crystal; space group; case; functional; remark; result; experiment
ThIrGa; P31m; Ag(Ir) (next to 3 Ga and 6 Th), 1 in 9; DFT (LDA); doubtful: it includes the strain energy of another functional's geometry; ΔE_sub 1.65 eV; -
ordered Ga0.5Al0.5N; P3m1; neutral V(Ga), 36-atom cell; HSE06@PBE; -; "calculated largest gap near EF 2.138 eV; calculated energy separation between the highest filled and lowest empty states 0.661 eV; total magnetic moment per cell 3 μB; maximum local spin moment 0.229 μB"; -
Ti2InN3 (10-10); P-3m1; 8.0 Å film; DFT (PBEsol); -; E_vac − EF 3.75 eV; -
PbCl2; -; two-dimensional (2D) nanosheet; DFT (PBEsol); -; "lattice parameter a 4.298 Å; average distance from each atom to its closest neighbor 2.894 Å; height difference Δz between the highest and lowest atoms 2.976 Å; average distance d_avg from Cl to the 3 nearest atoms 2.894 Å"; -
ReRu3; P63/mmc; -; DFT (PBEsol); -; formation enthalpy -0.08 eV/atom; -
rock-salt ThN (001); Fm-3m; 5.1 Å film; r²SCAN+rVV10; -; density of states N(E) averaged over approximately EF ± 0.2 eV 1.015 states/eV per atom; -
Ti2NbAl3 (10-10); P-3m1; 11.7 Å film; DFT (PBE); doubtful: it includes the strain energy of another functional's geometry; surface energy γ 1.85 J m-2; -
TiSn3S4TeSe3; Cm; -; DFT (PBEsol); -; volume 24.6 Å³/atom; -
Nb2Cr2CN (010); P21/m; 9.1 Å film; hybrid DFT (HSE06); doubtful: this k-mesh is coarse for a metal; E_vac − EF 3.72 eV; -
BaSr2MgGe2O8; P-3m1; P substituting for O (2-fold site), 1 in 16; DFT (PBE); -; "total magnetic moment per cell 1 μB; maximum local spin moment 0.298 μB"; -
SnSi5Ge6; P-4m2; -; DFT (PBEsol); -; "calculated largest gap near EF 0.202 eV; calculated energy separation between the highest filled and lowest empty states 0.202 eV"; -
SrPbZrRuO6; I-4; -; DFT (PBEsol); -; formation enthalpy -2.25 eV/atom; -
InTe; P-6m2; -; GLLB-SC; -; calculated direct band gap 0.540 eV; InTe (I4/mcm): band gap = 0.22 eV (polycrystal, optical absorption)
ordered CoGe0.5Si0.5 (100); P21; 9.1 Å film; DFT (PBE); -; surface energy γ 1.43 J m-2; -
ZnS; P42/mnm; neutral V(Zn), 32-atom cell; DFT (PBEsol); doubtful; "total magnetic moment per cell 0.400 μB; maximum local spin moment 0.036 μB"; -
K3P; P63/mmc; (0001) surface, 19.4 Å film; RPBE; -; calculated direct band gap 0.603 eV; -
t-Se; -; P(Se), 3.7% P; r²SCAN+D3(BJ); doubtful; lattice parameter a 4.278 Å; -
Ti2ZrCN2; I4/mmm; (110) surface, 8.8 Å film; DFT (PBEsol); -; surface energy γ 1.24 J m-2; -
delta-H4NBr; -; -; TPSS; -; calculated direct band gap 4.582 eV; -
ordered Sc0.5Al0.5N; Pna21; neutral V(Al), 32-atom cell, from the pure elements; DFT (r2SCAN); -; E_f 9.55 eV; -
MgLiP (10-10); P-62m; 17.0 Å film; HSE06@PBE; -; ionization energy 4.29 eV; -
MgHg2Te3 (100); I-4m2; 4.6 Å film; DFT (PBEsol); -; ionization energy 5.28 eV; -
InAl2P3 (100); Cmc21; 17.9 Å film; rev-vdW-DF2; -; EA 4.01 eV; -
TiSi; -; thin (100)-oriented layer, about 13 Å thick, with Cu for the outermost Si; DFT (PBEsol); -; magnetization M 0.09 μ_B/atom; -
ordered MgSn0.5Si0.5N2; I-4; -; DFT (PBEsol); -; "lattice parameter a 4.711 Å; c lattice constant 8.796 Å"; -
BiSbSe3; R3m; -; DFT (LDA); doubtful: it includes the strain energy of another functional's geometry; formation enthalpy -0.30 eV/atom; -
ordered ZnTe0.5Se0.5; P-4m2; As(Se), 1 in 8; DFT (PBE); doubtful: it includes the strain energy of another functional's geometry; ΔE_sub 1.66 eV; -
ordered ZrPtGe0.5Si0.5; R3m; -; PET-OMat-S+D3(BJ) (machine-learned potential); -; incompressibility 161 GPa; -
AgCuHgI4; P222; Ga(Hg), 1 in 4; DFT (PBE); doubtful; "total magnetic moment per cell 0.500 μB; maximum local spin moment 0.111 μB"; -
4H-Ge; P63/mmc; (0001) surface, 6.7 Å film, hydrogen-capped; DFT (r2SCAN); -; calculated direct band gap 1.048 eV; -
Na3AgGe2S6; P1; -; DFT (PBEsol); doubtful: it includes the strain energy of another functional's geometry; ΔH_mix relative to Ag2GeS3 (Cmc21) and Na2GeS3 (Cmc21) 14.25 meV per atom; -
ordered Hf0.2Zr0.8Se2; R-3m; neutral V(Se) (site 3 of 5), 45-atom cell, from the pure elements; DFT (PBEsol); -; E_f 0.53 eV; -